Q: What does r2SCAN+rVV10 give for the (111) surface of Li3P (space group Fm-3m)?
A: The surface energy γ is 0.69 J/m2.

Task: estimate the r²SCAN result for trigonal Ta2CSb2 (space group P-3m1).
Answer: ΔEf -0.33 eV per atom

Q: What does our DFT code (PBEsol) give for WS2: monolayer WS2 with 1 S and 3 H added, structure f57de7?
A: The E_rel (start = 0) is -1.78 eV.

Task: estimate the r2SCAN+rVV10 result for triclinic PbZn4Sn3O12 (space group P1).
Answer: volume per atom 11.4 Å^3/atom

Task: estimate the VASP (PBEsol with hybrid band edges) result for Li-doped CuI (10^20.7 cm⁻³) grown at 300 °C with an anion share of 1.
Answer: log10 p (cm^-3) 19.37, compensating charge density (log10 of the value in cm⁻³) 17.45, common logarithm of the solubility per cubic centimeter 21.36 and solute supersaturation Δμ -0.0755 eV

Task: estimate the r²SCAN result for trigonal Ca2IrB(11-20) surface (space group P-3m1).
Answer: surface energy γ 1.10 J/m2

Q: What does r²SCAN give for monoclinic calcium dihydrogen diphosphate (space group C2/c)?
A: The ΔEf is -2.33 eV per atom.

Task: estimate the VASP (PBE) result for TiC metal gate on 2.5 nm HfO2 over a 0.7 nm SiO2 interfacial layer (3 N incorporated in the O plane, 3 Al and 1 Ga in the contact plane).
Answer: Vth 0.588 V, log10 of the gate leakage current density -8.92 A/cm² and effective work function 4.80 eV

Q: What does r2SCAN+rVV10 give for AlB2-type zirconium diboride?
A: The total magnetic moment per atom is 0.00 Bohr magnetons per atom.

Task: estimate the VASP (PBE) result for the C-terminated 3C-SiC(111) surface with 2/3 ML H and 1/3 ML OLi at a strain of −1%.
Answer: reaction energy for surface grafting 0.361 eV per site and E_vac − E_CBM 2.81 eV

Q: What does learned potential, on a structure that it relaxed and DFT didn't give for half-Heusler MgNiSb(110) surface?
A: The C adsorption energy from a machine-learned potential (structure relaxed with the same potential) is 3.14 eV, the CH3 adsorption energy from relaxation with a machine-learned potential is 0.52 eV and the ΔE_C* − ΔE_CH3* (ML potential, structure optimized with the same potential) is 2.62 eV.

Q: What does r2SCAN+rVV10 give for rhombohedral silver bismuth telluride (space group R-3m)?
A: The lowest formation energy of an AB + BA antisite defect pair is 0.48 eV.

Q: What does PBEsol give for NiSi2 on Si, type A, 1/3 Al in plane 1, doped to 3 × 10²⁰ cm⁻³?
A: The depth of the Fermi level EF inside the slab's energy bands is 0.0024 eV.

Task: estimate the VASP (PBEsol, Makov-Payne) result for tin in Al35Ga10In3N48.
Answer: depth of E(+/−) -0.114 eV, correlation energy U of the defect center 0.318 eV and optical ionisation energy 1.23 eV

Q: What does r²SCAN give for cubic KNa2Sb (space group Fm-3m)?
A: The ΔEf is -0.59 eV per atom.

Task: estimate the r²SCAN result for tetragonal cadmium(II) sulfate (space group I-4).
Answer: total magnetic moment per atom 0.00 Bohr magnetons per atom

Q: What does r2SCAN+rVV10 give for tetragonal ordered CaHf0.5Zr0.5Sb(001) surface (space group P-4m2)?
A: The workfunction is 2.40 eV.

Q: What does r²SCAN give for orthorhombic NpAl4 (space group Imma)?
A: The largest local moment is 3.63 μB, the μ_0M_s is 0.00 T and the spin polarization ratio at the Fermi energy (absolute value) is 0.0 %.

Task: estimate the r2SCAN+rVV10 result for tetragonal Ta2Se (space group P4/nmm).
Answer: volume per atom 18.9 Å^3/atom
Experimentally, Ta2Se (P4/nmm) has a volume of 18.67 Å³/atom (diffraction).

Q: What does VASP (LDA) give for Sn displaced from its lattice site in Ge?
A: The threshold displacement energy is 11.1 eV, the threshold electron energy for displacement is 425 keV, the Frenkel-pair formation energy EFP is 4.65 eV and the barrier for return to the original site is 0.947 eV.

Task: estimate the DFT code (r2SCAN) result for Na-doped SnSe (10^17.5 cm⁻³) grown at 300 °C with an anion share of 1 (remark: in holes, at the solubility limit).
Answer: log10 of the doping limit in cm⁻³ 19.93

Q: What does PBE give for cubic Y3Pb (space group Pm-3m)?
A: The calculated band gap is 0.00 eV.

Task: estimate the PBEsol result for TiAuAl2 (space group P4/mmm).
Answer: calculated band gap 0.00 eV

Q: What does r²SCAN give for orthorhombic LaPt2Si (space group Cmcm)?
A: The volume per atom is 20.0 Å^3/atom.